Simulation summary

| crystal | space group | system | theory | remark | result | lab value |
|---|---|---|---|---|---|---|
| InAl3N4 | P3m1 | +3% uniaxial strain along [0001] | r2SCANh | - | calculated band gap 2.2 eV | - |
| Au2Cu | Immm | on the lattice of Au2Ag | DFT-PBEsol | - | calculated band gap 0.0 eV | - |
| BaSbO3 | R-3 | on the lattice of BaBiO3 | SevenNet-l3i5 (machine-learned potential) | without LO-TO splitting | top optical phonon 515 cm-1 | unstrained BaSbO3 (breathing-distorted cubic perovskite, Fm-3m): highest zone-centre phonon 672 cm⁻¹ (powder, Raman scattering) |
| GaSb4P2As3 | Imm2 | - | SOGGA | - | volume 27 Å³/atom | - |
| HfK2TeO6 | Fm-3m | +1.2% uniaxial strain along [001] | HSE06+BSE | - | binding energy of the lowest direct exciton 0.640 eV; refractive index at 589 nm with excitons 2.033 | - |
| Al2Se5 | I4/m | +2% uniaxial strain along [100] | SOGGA11-X | - | calculated band gap 3.9 eV | - |
| hexagonal ZrO | - | -0.8% uniaxial strain along [1-100] | DFT-HSE06 | without LO-TO splitting | top optical phonon 542 cm-1 | - |
| TiZrNSe | P-6m2 | - | DFT-PBEsol | - | lowest optical phonon at the zone centre (negative if imaginary) 110.0 cm⁻¹; resistivity from phonons at 300 K (in the basal plane) 20.80 μΩ cm; resistivity from phonons at 300 K (along c) 34.02 μΩ cm; electron-phonon coupling constant λ 0.453; electrons' mean free path at 300 K 5.912 nm | - |
| GaZr3 | P63/mmc | - | PET-OMat-S (machine-learned potential) | - | shear modulus (Hill average) 46.12 GPa; Young's modulus (Hill average) 119.6 GPa; elastic constant C11 151.2 GPa; elastic constant C12 77.16 GPa; elastic constant C13 66.22 GPa; elastic constant C33 161.6 GPa | - |
| WPtCd | P4/nmm | - | DFT-r2SCAN | - | density of states within about 0.2 eV of the Fermi level 0.419 states/eV per atom | - |
| Cu2MoMg | P4/mmm | - | DFT-r2SCAN | - | volume 14 Å³/atom | - |
| Sr2CaMg6Sb6 | P-31m | - | DFT-PBEsol | - | mean electronic relative permittivity 10.42; mean lattice thermal conductivity at 300 K 4.525 W/(m K); lattice thermal conductivity across the c axis at 300 K 4.568 W/(m K); lattice thermal conductivity along the c axis at 300 K 4.441 W/(m K); mean lattice thermal conductivity at 300 K with a single isotope of each element 4.574 W/(m K); long-wavelength refractive index (mean over directions) 3.228 | - |